Calculated properties

Crystal  Symmetry  Case  Theory  Remark  Result  measured
hexagonal RbAu₄Ga₆  P6̄m2  -  PBEsol+D3  doubtful: it includes the strain energy of another functional's geometry  enthalpy of formation -0.3 eV atom⁻¹  -
AgGaSeTe  -  2D sheet, lattice parameters set to InGaSeTe values  PBEsol  -  electronic DOS in a window of about ±0.2 eV centered on the Fermi energy 0.583 states/eV per atom  -
rock-salt GeSe  Fm-3m  -  r²SCAN+rVV10  -  polycrystalline shear modulus in the Voigt-Reuss-Hill approximation 49.03 GPa; Young's modulus (Voigt–Reuss–Hill average) 117.8 GPa; single-crystal elastic constant C11 183.8 GPa; single-crystal elastic constant C12 6.74 GPa; single-crystal elastic constant C44 32.27 GPa; ν_VRH 0.202  -
Li2CrO4  Cmcm  -  PBEsol  -  bulk elastic modulus 55 GPa  -
orthorhombic V₃Cr₃Ga₂  Pmm2  shear strain of +2.25% between the [001] and [010] directions  PBE  -  nearest-neighbor distance averaged over all atoms 2.375 angstrom; smallest first-neighbour distance of chromium 2.238 angstrom; longest Cr–neighbour distance in the first coordination sphere 2.915 angstrom  -
YScN2  P4/mmm  -  optB86b-vdW  -  minimum optical phonon frequency ω_min at the Γ point (imaginary modes negative) -143.5 cm-1  -
SrCaSn2O6  Fm-3m  -  PET-OMAD-S (machine-learned potential)  -  cell volume per atom 13 A^3/atom  -
tetragonal CaCdO₂  P4/mmm  ε_biax = +1.2% in the (001) plane  LDA  -  minimum optical phonon frequency ω_min at the Γ point (imaginary modes negative) 130.0 cm-1  -
hexagonal ScB₅N₆  P6̄m2  lattice parameters set to AlB₅N₆ values  optB88-vdW  -  electronic DOS in a window of about ±0.4 eV centered on the Fermi energy 0.091 states/eV per atom  -
hexagonal diamond Si  P63/mmc  +2.4% uniaxial strain along [0001], other dimensions held  HSE06  -  calculated band gap 1.1 eV  unstrained Si (4-layer polytype, P63/mmc): band gap = 1.2 eV (optical transmission)
orthorhombic MgZnO₂  Amm2  -  PBEsol  -  enthalpy of formation -2.1 eV atom⁻¹  -
tetragonal RuCuAl₂  P4/mmm  ε_biax = -3% in the (100) plane  LDA  -  calculated band gap 0.0 eV  -
orthorhombic CoNi₂Si₆  Immm  ε_biax = +1.5% in the (001) plane  CHGNet 0.3.0 (machine-learned potential)  -  cell volume per atom 13 A^3/atom  -
SrCu2B2O6  I4/mcm  -  PBEsol+D3(BJ)  not the ground state  magnetic moment per atom 0.0 μB/atom  -
Si2AsP  -  sheet, +2% biaxial strain in its plane  HSE06  -  calculated lowest direct bandgap 2.392 eV  -
trigonal WMoSe₂Te₂  P3m1  under uniaxial strain of -2.4% in the [11̄00] direction, other dimensions fixed  MACE-MPA-0+D3(BJ) (machine-learned potential)  without LO-TO splitting  highest Γ-point phonon frequency 314 cm-1  -